[SevenNet-l3i5 (machine-learned potential)] CuO (space group Fm-3m): mean atomic volume = 9.5 Å³ per atom [experimental value: CuO (C2/c): volume = 10.13 Å³/atom (diffraction)]